Simulation summary

[first-order quasi-harmonic phonons in HSE06 (with r2SCAN's k-mesh correction)] zinc-blende gallium phosphide: V(300 K) from first-order QHA with HSE06 = 20.56 Å3/atom, proportion of the positive thermal expansion contribution cancelled by negative-Grüneisen phonons at 300 K in HSE06 = 9 %, α_a(300 K) from HSE06 = 4.9 ppm/°C, b-axis CTE (HSE06, 300 K) = 4.9 ppm/°C, HSE06 linear thermal expansivity parallel to c at T = 300 K = 4.9 ppm/°C, HSE06 minimum directional coefficient of thermal expansion α_min at 300 K = 4.9 ppm/°C; vs lab value: volume = 20.24 Å³/atom (diffraction), linear thermal expansion coefficient = 4.6 10⁻⁶/K (300 K), linear thermal expansion coefficient = 4.65 10⁻⁶/K (300 K)
[first-order quasi-harmonic phonons in HSE06 (with r2SCAN's k-mesh correction)] ZnAl2GeN4 (No. 121): V(300 K) from first-order QHA with HSE06 = 10.94 Å3/atom, proportion of the positive thermal expansion contribution cancelled by negative-Grüneisen phonons at 300 K in HSE06 = 2 %
[first-order quasi-harmonic phonons in HSE06 (with r2SCAN's k-mesh correction)] BaMg2O3 (Immm): V(300 K) from first-order QHA with HSE06 = 13.38 Å3/atom, proportion of the positive thermal expansion contribution cancelled by negative-Grüneisen phonons at 300 K in HSE06 = 0.00 %
[first-order quasi-harmonic phonons in HSE06 (with r2SCAN's k-mesh correction)] La3AlO6 (lanthanum aluminum oxide) (No. 36): V(300 K) from first-order QHA with HSE06 = 15.65 Å3/atom, proportion of the positive thermal expansion contribution cancelled by negative-Grüneisen phonons at 300 K in HSE06 = 0.00 %
[first-order quasi-harmonic phonons in HSE06 (with r2SCAN's k-mesh correction)] Ca2AgTaO6 (calcium silver tantalum oxide) (No. 11): V(300 K) from first-order QHA with HSE06 = 13.07 Å3/atom, proportion of the positive thermal expansion contribution cancelled by negative-Grüneisen phonons at 300 K in HSE06 = 0.00 %
[first-order quasi-harmonic phonons in HSE06 (with r2SCAN's k-mesh correction)] chalcopyrite copper aluminum ditelluride: V(300 K) from first-order QHA with HSE06 = 27.95 Å3/atom, proportion of the positive thermal expansion contribution cancelled by negative-Grüneisen phonons at 300 K in HSE06 = 7 %
[first-order quasi-harmonic phonons in HSE06 (with r2SCAN's k-mesh correction)] LuOs2Si2 (lutetium osmium silicide) (No. 139): V(300 K) from first-order QHA with HSE06 = 16.40 Å3/atom, proportion of the positive thermal expansion contribution cancelled by negative-Grüneisen phonons at 300 K in HSE06 = 0.00 %
[first-order quasi-harmonic phonons in HSE06 (with r2SCAN's k-mesh correction)] SrSi6N8 (No. 44): V(300 K) from first-order QHA with HSE06 = 11.81 Å3/atom, proportion of the positive thermal expansion contribution cancelled by negative-Grüneisen phonons at 300 K in HSE06 = 5 %; vs lab value: volume = 11.64 Å³/atom (diffraction)
[first-order quasi-harmonic phonons in HSE06 (with r2SCAN's k-mesh correction)] ordered Mg0.5Zn0.5S (No. 115): V(300 K) from first-order QHA with HSE06 = 21.53 Å3/atom, proportion of the positive thermal expansion contribution cancelled by negative-Grüneisen phonons at 300 K in HSE06 = 20 %
[first-order quasi-harmonic phonons in HSE06 (with r2SCAN's k-mesh correction)] BeZnSn2As4 (beryllium zinc tin arsenide) (No. 121): V(300 K) from first-order QHA with HSE06 = 23.91 Å3/atom, proportion of the positive thermal expansion contribution cancelled by negative-Grüneisen phonons at 300 K in HSE06 = 7 %
[first-order quasi-harmonic phonons in HSE06 (with r2SCAN's k-mesh correction)] Mg2ZnTe3 (Cc): V(300 K) from first-order QHA with HSE06 = 32.37 Å3/atom, proportion of the positive thermal expansion contribution cancelled by negative-Grüneisen phonons at 300 K in HSE06 = 34 %
[first-order quasi-harmonic phonons in HSE06 (with r2SCAN's k-mesh correction)] FeB-type hafnium monosilicide: V(300 K) from first-order QHA with HSE06 = 17.13 Å3/atom, proportion of the positive thermal expansion contribution cancelled by negative-Grüneisen phonons at 300 K in HSE06 = 0.00 %; vs lab value: volume = 16.97 Å³/atom (diffraction)
[first-order quasi-harmonic phonons in HSE06 (with r2SCAN's k-mesh correction)] monazite-type neodymium arsenate: V(300 K) from first-order QHA with HSE06 = 13.48 Å3/atom, proportion of the positive thermal expansion contribution cancelled by negative-Grüneisen phonons at 300 K in HSE06 = 1 %
[first-order quasi-harmonic phonons in HSE06+D3 (with r2SCAN's k-mesh correction)] Mg2Ga2SeS4 (No. 164): V(300 K) from first-order QHA with HSE06 = 20.09 Å3/atom, proportion of the positive thermal expansion contribution cancelled by negative-Grüneisen phonons at 300 K in HSE06 = 1 %
[first-order quasi-harmonic phonons in HSE06 (with r2SCAN's k-mesh correction)] magnesium hafnate (MgHfO3) (No. 161): V(300 K) from first-order QHA with HSE06 = 11.50 Å3/atom, proportion of the positive thermal expansion contribution cancelled by negative-Grüneisen phonons at 300 K in HSE06 = 0.00 %
[first-order quasi-harmonic phonons in HSE06 (with r2SCAN's k-mesh correction)] Cu2MgSiSe4 (Pmn21): V(300 K) from first-order QHA with HSE06 = 22.56 Å3/atom, proportion of the positive thermal expansion contribution cancelled by negative-Grüneisen phonons at 300 K in HSE06 = 7 %; vs lab value: volume = 21.98 Å³/atom (293 K, diffraction)
[first-order quasi-harmonic phonons in HSE06 (with r2SCAN's k-mesh correction)] La2ZnTiO6 (P21/c): V(300 K) from first-order QHA with HSE06 = 12.48 Å3/atom, proportion of the positive thermal expansion contribution cancelled by negative-Grüneisen phonons at 300 K in HSE06 = 0.00 %; vs lab value: volume = 12.33 Å³/atom (diffraction)
[first-order quasi-harmonic phonons in HSE06 (with r2SCAN's k-mesh correction)] Ca2LaTaO6 (calcium lanthanum tantalum oxide) (No. 7): V(300 K) from first-order QHA with HSE06 = 13.79 Å3/atom, proportion of the positive thermal expansion contribution cancelled by negative-Grüneisen phonons at 300 K in HSE06 = 0.00 %
[first-order quasi-harmonic phonons in HSE06 (with r2SCAN's k-mesh correction)] scandium aluminate perovskite (No. 62): V(300 K) from first-order QHA with HSE06 = 9.36 Å3/atom, proportion of the positive thermal expansion contribution cancelled by negative-Grüneisen phonons at 300 K in HSE06 = 0.00 %; vs lab value: volume = 9.30 Å³/atom (293 K, diffraction)
[first-order quasi-harmonic phonons in HSE06 (with r2SCAN's k-mesh correction)] Y6WO12 (yttrium tungsten oxide) (No. 148): V(300 K) from first-order QHA with HSE06 = 13.58 Å3/atom, proportion of the positive thermal expansion contribution cancelled by negative-Grüneisen phonons at 300 K in HSE06 = 0.00 %; vs lab value: volume = 13.45 Å³/atom (diffraction)
[hybrid HSE06, at 300 K with vibrations] TmMoO4 (thulium molybdenum oxide) (No. 15): V(300 K) from first-order QHA with HSE06 = 11.82 Å3/atom
[first-order quasi-harmonic phonons in HSE06 (with r2SCAN's k-mesh correction)] CaF2-type nickel disilicide: V(300 K) from first-order QHA with HSE06 = 13.08 Å3/atom, proportion of the positive thermal expansion contribution cancelled by negative-Grüneisen phonons at 300 K in HSE06 = 0.00 %; vs lab value: volume = 13.17 Å³/atom (diffraction)
[first-order quasi-harmonic phonons in HSE06 (with r2SCAN's k-mesh correction)] Nb3AsTe3 (No. 176): V(300 K) from first-order QHA with HSE06 = 23.98 Å3/atom, proportion of the positive thermal expansion contribution cancelled by negative-Grüneisen phonons at 300 K in HSE06 = 0.00 %
[first-order quasi-harmonic phonons in HSE06 (with r2SCAN's k-mesh correction)] Ti3Al2O (P4132): V(300 K) from first-order QHA with HSE06 = 13.62 Å3/atom, proportion of the positive thermal expansion contribution cancelled by negative-Grüneisen phonons at 300 K in HSE06 = 0.00 %